We ran PBE+D3(BJ) on bismuth selenide (Bi$_{3}$Se$_{4}$) [#166] (ε_[11$\bar{2}$0] = -0.8%, uniaxial) and found that its atomic volume is 28.3 Å³/atom. Measurements on unstrained Bi3Se4 (R-3m) find a volume of 29.67 Å³/atom (diffraction).
We ran rSCAN on Ag$_{3}$Ca$_{3}$SbPAs [#174] (biaxially strained by +1% in the (0001) plane) and found that its atomic volume is 22.3 Å³/atom.